DFT results

Compound	Space group	System	experiment	Theory	Result
Ti3Sn	Pm-3m	-	-	PBEsol	lattice constant a 4.112 Å
trigonal Cd2HgS2Se	P3m1, #156	-	-	PBE	lattice constant a 4.268 Å; cell parameter along the c axis 10.45 Å; calculated density 5.727 g cm⁻³; mean nearest-neighbor separation 2.590 Å; separation of the closest pair of atoms 2.559 Å
trigonal TiSn2Se6	P-3m1, #164	Ga at the Sn position, 1-in-8 replacement	-	PBE+D3(BJ)	lattice constant a 3.725 Å; cell parameter along the c axis 17.54 Å; ⟨d⟩ from the doped site to its 6 NNs 2.611 Å; volumetric strain based on volume per atom -2.486 %
chalcopyrite CuGaSe2	-	Ag at the Cu position, 1-in-8 replacement	-	PBE	lattice constant a 5.729 Å; cell parameter along the c axis 11.31 Å; ⟨d⟩ from the doped site to its 4 NNs 2.605 Å; volumetric strain based on volume per atom 1.599 %
tetragonal HfGeO4	I4_1/a, #88	-	a = 4.862 Å (scheelite, X-ray diffraction)	PBE	lattice constant a 4.910 Å; cell parameter along the c axis 10.62 Å; calculated density 8.176 g cm⁻³; mean nearest-neighbor separation 1.862 Å; separation of the closest pair of atoms 1.805 Å
tetragonal WP	I4_1md, #109	-	WP (MnP type, Pnma): density 12.06 g/cm³ (direct density measurement)	PBEsol	lattice constant a 3.210 Å; cell parameter along the c axis 11.11 Å; calculated density 12.47 g cm⁻³; mean nearest-neighbor separation 2.447 Å; separation of the closest pair of atoms 2.447 Å
orthorhombic Ta2NbSi6	C222, #21	-	-	PBEsol	lattice constant a 4.765 Å; b 8.256 Å; cell parameter along the c axis 6.560 Å; calculated density 8.022 g cm⁻³; mean nearest-neighbor separation 2.566 Å; separation of the closest pair of atoms 2.550 Å
tetragonal LaB12Pb	P4/mmm, #123	-	-	PBEsol	lattice constant a 4.160 Å; cell parameter along the c axis 8.341 Å
trigonal WCrS2Se2	P3m1, #156	As at the S position (next to 3 Cr), 1-in-8 replacement	-	rev-vdW-DF2	lattice constant a 3.197 Å; cell parameter along the c axis 12.44 Å; ⟨d⟩ from the doped site to its 3 NNs 2.445 Å; volumetric strain based on volume per atom -0.095 %
monoclinic CGe4Si7	Cm, #8	-	-	r2SCAN	lattice constant a 14.05 Å; b 3.749 Å; cell parameter along the c axis 9.039 Å; conventional unit-cell parameter β 106.2 deg
monoclinic SnPtS4	P2/m, #10	-	-	PBE+D3(BJ)	lattice constant a 5.283 Å; b 3.630 Å; cell parameter along the c axis 6.252 Å
antifluorite Mg2Si	-	-	a = 6.338 Å (cubic), density 1.94 g/cm³ (cubic, 298 K)	PBEsol	lattice constant a 6.324 Å; calculated density 2.014 g cm⁻³; mean nearest-neighbor separation 2.738 Å; separation of the closest pair of atoms 2.738 Å
GeSb2Se2Te2	-	sheet	-	PBE	lattice constant a 4.143 Å; height difference Δz between the highest and lowest atoms 10.79 Å
orthorhombic ordered W0.5Mo0.5Se2	Pmma, #51	-	-	PBE+D3(BJ)	lattice constant a 12.76 Å; b 3.280 Å; cell parameter along the c axis 5.682 Å; calculated density 8.320 g cm⁻³; mean nearest-neighbor separation 2.531 Å; average interlayer spacing 6.378 Å
rhombohedral CoAlO3	R-3, #148	-	-	PBEsol	lattice constant a 4.786 Å; cell parameter along the c axis 12.86 Å
trigonal Ag2AuSn	P3m1, #156	-	-	PBEsol	lattice constant a 3.029 Å; cell parameter along the c axis 9.469 Å
trigonal ordered NbSe1.5Te0.5	P3m1, #156	Bi at the Se position (site 3 of 3), 16.7% Bi doping	-	PBE+D3(BJ)	lattice constant a 3.460 Å; cell parameter along the c axis 12.87 Å; ⟨d⟩ from the doped site to its 3 NNs 3.074 Å; volumetric strain based on volume per atom 2.517 %
WTe2	-	isolated sheet, at an in-plane biaxial strain of -0.75%	-	PBE	lattice constant a 3.532 Å; height difference Δz between the highest and lowest atoms 3.667 Å
pyrite-type NiS2	Pa-3, #205	Se at the S position, 1-in-16 replacement	-	PBEsol	lattice constant a 5.542 Å; ⟨d⟩ from the doped site to its 4 NNs 2.350 Å; volumetric strain based on volume per atom 1.210 %
tetragonal ordered Hf0.5Zr0.5O2	I-4m2, #119	Y at the Zr position, 20% Y doping	-	r2SCAN	lattice constant a 4.031 Å; cell parameter along the c axis 10.69 Å; ⟨d⟩ from the doped site to its 6 NNs 2.237 Å; volumetric strain based on volume per atom 2.084 %
orthorhombic Na2Ge2Se5	Cmcm, #63	P at the Se position (site 2 of 5), 1-in-20 replacement	-	PBEsol	lattice constant a 13.55 Å; b 13.28 Å; cell parameter along the c axis 10.57 Å; mean dopant–nearest-neighbour distance 2.251 Å; volumetric strain based on volume per atom -2.798 %
rhombohedral ordered In1.5Ga0.5O3	R3, #146	-	-	PBE	lattice constant a 5.449 Å; cell parameter along the c axis 14.43 Å
Mn6CuAlC2	P4/mmm	Fe substituting for Mn (site 1 of 3), 1 in 24	-	PBEsol	lattice constant a 3.765 Å; cell parameter along the c axis 7.531 Å; ⟨d⟩ from the doped site to its 2 NNs 1.866 Å; volumetric strain based on volume per atom -0.288 %
monoclinic ordered Ge0.25Si0.75	C2/m, #12	P at the Ge position, 25% P doping	-	LDA	lattice constant a 12.66 Å; b 3.846 Å; cell parameter along the c axis 6.650 Å; ⟨d⟩ from the doped site to its 4 NNs 2.349 Å; volumetric strain based on volume per atom -1.993 %
HfZr5Au2Ag	Fmm2	-	-	r2SCAN	lattice constant a 4.630 Å; b 13.86 Å; cell parameter along the c axis 11.79 Å; calculated density 9.975 g cm⁻³; mean nearest-neighbor separation 2.960 Å; separation of the closest pair of atoms 2.923 Å
tetragonal Zr3GeO8	I-42m, #121	-	a = 5.005, c = 10.452 Å (diffraction)	PBEsol	lattice constant a 5.003 Å; cell parameter along the c axis 10.43 Å
rhombohedral YCl	R-3m, #166	-	-	r2SCAN+D3(BJ)	lattice constant a 3.733 Å; cell parameter along the c axis 27.80 Å; calculated density 3.692 g cm⁻³; mean nearest-neighbor separation 2.761 Å; average interlayer spacing 9.266 Å
BaSrMgTeO6	F-43m	N substituting for O, 8.33% N	-	PBEsol	lattice constant a 8.045 Å; ⟨d⟩ from the doped site to its 2 NNs 2.052 Å; volumetric strain based on volume per atom 1.115 %
orthorhombic ordered BiOCl0.75Br0.25	Amm2, #38	-	-	PBE	lattice constant a 3.912 Å; b 7.822 Å; cell parameter along the c axis 17.15 Å
trigonal ordered In0.5Ga0.5S0.5Se0.5	P3m1, #156	Cl at the S position (next to 3 In), 1-in-8 replacement	-	PBE+D3(BJ)	lattice constant a 3.822 Å; cell parameter along the c axis 16.21 Å; ⟨d⟩ from the doped site to its 3 NNs 2.723 Å; volumetric strain based on volume per atom 0.543 %
trigonal BaCd2CSe	P3m1, #156	As at the Se position, at a (0001) biaxial strain of -1% (ordered structure's axes), site fraction 1/6	-	PBE	lattice constant a 4.233 Å; cell parameter along the c axis 7.769 Å; ⟨d⟩ from the doped site to its 3 NNs 2.690 Å; volumetric strain based on volume per atom -0.293 %
HfTi3N4	C2/m	-	-	PBEsol	lattice constant a 10.03 Å; b 3.035 Å; cell parameter along the c axis 5.270 Å; calculated density 7.946 g cm⁻³; mean nearest-neighbor separation 2.100 Å; conventional unit-cell parameter β 99.91 deg